Calculations on the (110) face of AgSnCrSe$_3$ (Cmcm) (10.8 Å thick film) with HSE06 yield a maximum atom-resolved spin moment of 3.170 μ_B. With HSE06, we obtain for Al substituting for Cd in K2CdSn (Cmcm) (1 in 8) a maximum atom-resolved spin moment of 0.027 μ_B. With r2SCAN, we obtain for the (11-20) surface of SrRh2O6 (P-31m) (5.2 Å film) a maximum atom-resolved spin moment of 0.000 μ_B. With PBEsol+SOC, we obtain for CuCrGeS$_4$ (C2/m) a maximum atom-resolved spin moment of 2.627 μ_B and a largest orbital moment magnitude on any atom of 0.021 μ_B. Calculations on Mn$_2$Cr$_3$GaS$_8$ (R$\bar{3}$m) with r2SCAN+rVV10 yield a maximum atom-resolved spin moment of 4.238 μ_B. Calculations on AmI$_2$ (P2$_1$/c) with r2SCAN yield a maximum atom-resolved spin moment of 6.887 μ_B. Calculations on CoMn2TiO6 (R3) with r2SCAN yield a maximum atom-resolved spin moment of 4.351 μ_B. With HISS, we obtain for a (010) film of AgCo$_2$NiF$_8$ (roughly 10 angstroms thick, using the ordered phase's crystallographic axes, outermost fluorine atoms replaced by hydrogen) a maximum atom-resolved spin moment of 2.743 μ_B. Calculations on MoTlO4 (Cmmm) with LAK yield a maximum atom-resolved spin moment of 0.909 μ_B. Calculations on the (11-20) surface of NaNiO6I (P312) (7.4 Å film) with r2SCAN yield a maximum atom-resolved spin moment of 0.872 μ_B. With PBEsol, we obtain for GdS$_2$ (P2$_1$/c) a maximum atom-resolved spin moment of 6.922 μ_B. Calculations on Ca4IrO6 (R-3c) with LAK yield a maximum atom-resolved spin moment of 0.627 μ_B. In the lab, it shows an ordered moment of 0.42 μB (for Ir, taking the moments' arrangement from a calculation, at 4 K, by neutron diffraction, on a powder). With MVS, we obtain for Ca3Gd4O9 (R3) a maximum atom-resolved spin moment of 6.768 μ_B. With HSE06, we obtain for a sheet of InCrS$_3$ (Cmc2$_1$) (layer count 1) a maximum atom-resolved spin moment of 3.011 μ_B. Calculations on Gd$_7$O$_{12}$ (R$\bar{3}$) with r2SCAN yield a maximum atom-resolved spin moment of 6.881 μ_B. With r2SCAN, we obtain for CsFeMo2O8 (P-3m1) (remark: not the ground state) a maximum atom-resolved spin moment of 4.081 μ_B. Calculations on Sb substituting for Be in orthorhombic BeSiN2 (Pna21) (1 in 8) with MVS (remark: doubtful: differences from other cells or methods may come from unequal k-meshes, smearings or other settings) yield a maximum atom-resolved spin moment of 0.241 μ_B. Calculations on the (100) surface of Cs2IrClBr5 (I4mm) (7.4 Å film) with HSE06 yield a maximum atom-resolved spin moment of 0.672 μ_B. Calculations on the (110) face of TiMnPtAl (F$\bar{4}$3m) (8.5 Å thick film) with HSE06 yield a maximum atom-resolved spin moment of 4.420 μ_B. With r2SCAN, we obtain for a substitutional vanadium impurity at the hafnium site in Hf$_2$MoO$_6$ (C2/m) (12.5% V doping) (remark: doubtful) a maximum atom-resolved spin moment of 1.663 μ_B. With r2SCAN+D3(BJ), we obtain for a sheet of MnS$_2$O$_6$F$_2$ (P$\bar{3}$) (3-layer slab) a maximum atom-resolved spin moment of 4.445 μ_B. Calculations on LiSrCrF$_6$ (P312) with r2SCAN yield a maximum atom-resolved spin moment of 2.849 μ_B. With r2SCAN+SOC, we obtain for M'-GdTaO$_4$ a maximum atom-resolved spin moment of 6.698 μ_B and a largest orbital moment magnitude on any atom of 0.007 μ_B. Calculations on rhombohedral CrCl3 (R-3) with HSE06 yield a maximum atom-resolved spin moment of 2.776 μ_B. Measurements on CrCl3 (R-3) find an ordered moment of 2.86 μB (single crystal, for Cr, 5.5 K, single-crystal neutron diffraction).